Calculated properties

Crystal  Space group  System  Functional  Remark  Result  measured
Ga5P2As3  Cm  -  LDA  -  computed largest spacing between adjacent energy levels near the Fermi level 0.442 eV; computed gap between the highest occupied and lowest unoccupied levels 0.442 eV  GaAs0.6P0.4 (alloy, F-43m): band gap = 1.91 eV (300 K)
Al₄Sb₃As  No. 215  -  MACE-MPA-0 (machine-learned potential)  -  bulk modulus 56 GPa  -
InAl3Ga2N6  Cm  -  PBE+D3(BJ)  -  average volume per atom 11.7 Å3/atom  -
Al₆Se₅S  No. 8  V_Se⁰ (site 1 of 5), pure-element reservoirs, 36-atom supercell  MACE-MPA-0+D3(BJ) (machine-learned potential)  -  formation energy 2.93 eV  -
CdAl2  Immm  -  MACE-MPA-0 (machine-learned potential)  doubtful: it relaxed to a cell whose proportions differ from the given one's by over 8%  isotropic shear modulus μ (Hill approximation) 10.03 GPa; modulus of elasticity (Hill average) 28.37 GPa; ν_VRH 0.414; polycrystalline longitudinal sound velocity 3.785 km/s; transverse acoustic velocity vT in polycrystalline form 1.446 km/s; Debye temperature from elastic constants 182.4 K  -
TlSe-type TlInTe₂  -  (101) face, 10.9 Å slab  LDA  -  ionisation energy 5.09 eV  -
Nb₃Cl₈  No. 164  nanosheet, 3 layers thick  PBE+D3(BJ)  -  computed E_gap 0.00 eV  bulk Nb3Cl8 (P-3m1): optical gap = 1.12 eV (100 nm, optical absorption peak)
Ta₃CN₂  No. 38  -  SevenNet-l3i5 (machine-learned potential)  -  heat of formation -0.90 eV/atom  -
BeF₂  No. 180  (10-11) face, 13.3 Å slab  PBE+D3(BJ)  -  conduction band minimum below the vacuum level 2.61 eV  -
delafossite CuInO2  R-3m  -  PBEsol  -  computed largest spacing between adjacent energy levels near the Fermi level 0.370 eV; computed gap between the highest occupied and lowest unoccupied levels 0.370 eV  -
InSbSeTe₂  No. 160  nanosheet, 3 layers thick  PET-MAD-S 1.6+D3(BJ) (machine-learned potential)  -  cleaving energy 0.39 J m-2  -
SnGe3  P63mc  neutral F interstitial, 32-atom cell  PBEsol  -  density of states within about 0.4 eV of the Fermi energy 0.130 states/eV per atom  -
Ba2SrHfTi2O9  Cmmm  -  r2SCAN  -  effective mass of electrons 0.75 m_e  -
Zn₅SSe₃Te  No. 44  -  PBEsol  -  mh* (harmonic average over directions) 0.243 m_e; isotropic shear modulus μ (Hill approximation) 28.45 GPa; modulus of elasticity (Hill average) 74.41 GPa  -
CdHgAsI  No. 160  (11-20) face, 4.6 Å slab  PBE  -  ionisation energy 5.53 eV  -
Sr2MgWO6  I4/m  neutral Sr-on-Mg antisite, 40-atom cell, from the pure elements  LDA  doubtful  formation energy 2.83 eV  -
SrPdAuGe₂  No. 22  -  r2SCAN  -  average volume per atom 20.6 Å3/atom  -
NbB₂  -  (11-20) slab, slab thickness of about 9 Å  PBE  -  work function φ 4.79 eV  -
Pb₄SnSe₅  No. 139  (100) face, 8.6 Å slab  PBEsol  -  ionisation energy 4.48 eV  -
VMoCo₂Si₂  No. 115  -  PBE  doubtful  density of states within about 0.4 eV of the Fermi energy 0.737 states/eV per atom  -
HgSb4  P21/c  (001) surface, 9.5 Å film  PBE  -  computed E_gap 0.00 eV  -
HfSnSe4  -  In substituting for Sn in a sheet, 16.7% In  PBEsol  -  density of states within about 0.4 eV of the Fermi energy 0.294 states/eV per atom  -
C40 NbSi₂  -  (0001) face, 8.8 Å slab  PBEsol  -  density of states within about 0.2 eV of the Fermi energy 0.779 states/eV per atom  -
Mg3Cd  -  (111) film, about 13 Å thick, with Sn for the outermost Cd  PBEsol  doubtful  density of states within about 0.2 eV of the Fermi energy 0.354 states/eV per atom  -